DFT results

hexagonal CdSb (P63/mmc) was studied in PBE, where its cell volume per atom equals 27.9 Å³/atom. As measured, CdSb (Pbca) has a volume of 28.46 Å³/atom (diffraction). Within HSEsol, monoclinic Tl2BiSbSe4 (C2/m) (-2% (010) biaxial strain) (remark: doubtful: the step to a band edge, which was taken from another method's bands, may not hold here) is found to have a computed Eg (direct) of 0.272 eV. wurtzite CuH ((10-10) in-plane biaxial strain of +2%, no out-of-plane cell relaxation) was studied in GW (G0W0@PBEsol), where its computed bandgap energy equals 0.91 eV. Within PBEsol, tetragonal Ba4BiAsSb2O12 (I4/mmm) (uniaxially strained by +2% along [001]) is found to have a mean lateral strain ε_lat of -0.413 %.